Calculated properties

When AlBrI2 [P-1, No. 2] (P = 8 GPa) is calculated with HSE06+D3, the computed band gap is 1.53 eV. When RbNaZn3O4 [Cm] is calculated with GGA-PBEsol, the volume is 13.7 A^3/atom. When V5CuOs4 [P4/mmm, No. 123] is calculated with r²SCAN (remark: without LO-TO splitting), the ω_max(Γ) is 297 cm-1. We ran LDA on Pd12In3Sn [P4/mmm, No. 123] (at the lattice parameters of Ag12In3Sn) and found that its DOS near EF (about ±0.4 eV) is 0.874 states/eV per atom. We ran r²SCAN on MgPt5Al2 [I4/mmm, No. 139] and found that its heat of formation is -0.93 eV/atom. When VAg3 [Pm-3m] is calculated with HSE, the computed band gap is 0.00 eV. We ran HSE on GaNbO4 [P1, No. 1] and found that its computed minimum direct energy gap is 4.149 eV. When Ge5SnSe4Te2 [Pmm2, No. 25] is calculated with r²SCAN, the 589 nm reflectivity is 55.40 %, the optical constant n at 589 nm is 4.793, the extinction coefficient k at 589 nm is 3.071, the optical constant n at 193 nm is 0.811 and the extinction coefficient k at 193 nm is 2.163. We ran MACE-MPA-0 (machine-learned potential) on Fe3Co4Si [P4/mmm, No. 123] and found that its volume is 11.3 A^3/atom. We ran optPBE-vdW on Cr3Al2B2 [Cmmm, No. 65] (remark: not the ground state; doubtful: it includes the strain energy of another functional's geometry) and found that its heat of formation is -0.29 eV/atom. When VPtSe3Te [C2/m, No. 12] is calculated with SOGGA, the magnetic moment per atom is 0.21 Bohr magnetons per atom. We ran HSE on Ba4CuAgSi6 [Fmm2, No. 42] and found that its volume is 26.0 A^3/atom. When KRhSe2 [R-3m, No. 166] is calculated with GGA-PBEsol (remark: without LO-TO splitting), the ω_max(Γ) is 235 cm-1. When GdH3 [P63/mmc, No. 194] is calculated with r²SCAN, the volume is 10.0 A^3/atom. Experimentally, GdH3 (P-3c1) has a volume of 10.13 Å³/atom (diffraction). When YSb [Pm-3m] (on the lattice of LaSb) is calculated with rVV10, the DOS near EF (about ±0.2 eV) is 0.915 states/eV per atom. We ran GW (G0W0 from r2SCAN) on MnGa2S2Se2 [P1, No. 1] and found that its computed band gap is 3.02 eV. When Sc4PdPt3 [R-3m] is calculated with MACE-MPA-0 (machine-learned potential), the elastic stiffness constant C44 is 34.14 GPa, the νH is 0.358, the aggregate compressional wave velocity VP is 4.202 km/s, the aggregate shear-wave velocity VS is 1.976 km/s and the θD from the mean sound velocity is 252.9 K. We ran GGA-PBEsol on YScGe [I4/mmm] and found that its heat of formation is -0.79 eV/atom. When CNH6F [R3m, No. 160] is calculated with r2SCAN+D3(BJ) (remark: doubtful), the orientationally averaged effective hole mass (harmonic average) is 3.706 m_e. We ran PBEsol+U on GdPt3Ge [P4mm, No. 99] (at the lattice parameters of ScPt3Ge) and found that its magnetic moment per atom is 1.42 Bohr magnetons per atom. When TaCoNiGa [P4/nmm, No. 129] is calculated with r²SCAN (remark: doubtful: it includes the strain energy of another functional's geometry), the total energy with respect to the F-43m-ordered phase is -68.63 meV atom⁻¹. We ran HSE on In2Ga5P7 [R3m] (+4.5% uniaxial strain along [0001]) and found that its computed minimum direct energy gap is 1.350 eV. We ran PET-OMat-S (machine-learned potential) on KAgTlAlS4 [I-4, No. 82] and found that its lowest optical-branch frequency at the BZ center (negative for an imaginary mode) is 40.96 cm-1. When LiCd2GaSe3S [Cc, No. 9] is calculated with PET-OMat-S+D3(BJ) (machine-learned potential), the bulk modulus is 44 GPa. When Sr3Al2O6 [I4/mmm, No. 139] is calculated with GGA-PBEsol, the CBM effective mass is 0.55 m_e. We ran r²SCAN on Ge6SSe3Te2 [P3m1] (+1% biaxial strain in the (0001) plane) and found that its CBM effective mass is 0.26 m_e. We ran r²SCAN on Sc2SbSe [R-3m, No. 166] and found that its length of lattice vector a is 4.001 Å, its unit-cell edge length c is 19.77 Å, its crystallographic density Dx is 5.281 g/cc, its mean distance to the closest neighbouring atom is 2.813 Å, its shortest Se–X distance (X in the first shell) is 2.788 Å and its longest Se bond length in the first coordination shell is 2.788 Å. When LiFePb2O6 [I4/m] is calculated with r²SCAN, the volume is 11.0 A^3/atom. We ran PET-OMat-S (machine-learned potential) on WCu5 [P-62m, No. 189] and found that its elastic stiffness constant C44 is 42.29 GPa, its νH is 0.349, its aggregate compressional wave velocity VP is 4.571 km/s, its aggregate shear-wave velocity VS is 2.202 km/s and its θD from the mean sound velocity is 316.6 K. We ran r²SCAN on Cs3Na6SbAs2O12 [I222, No. 23] and found that its length of lattice vector a is 5.921 Å, its unit-cell edge length b is 7.868 Å, its unit-cell edge length c is 17.76 Å, its crystallographic density Dx is 4.014 g/cc, its mean distance to the closest neighbouring atom is 2.066 Å and its shortest As–X distance (X in the first shell) is 1.710 Å. We ran r²SCAN on Cd2Hg2ZnSe3S2 [Cm, No. 8] (+1% (100) biaxial strain) and found that its strain energy Es is 1.151 meV atom⁻¹ and its average in-plane stress (σxx + σyy)/2 (tensile > 0) is 0.768 GPa. We ran r2SCAN+rVV10 on Zr5Se8Te2 [P3m1, No. 156] and found that its heat of formation is -1.47 eV/atom.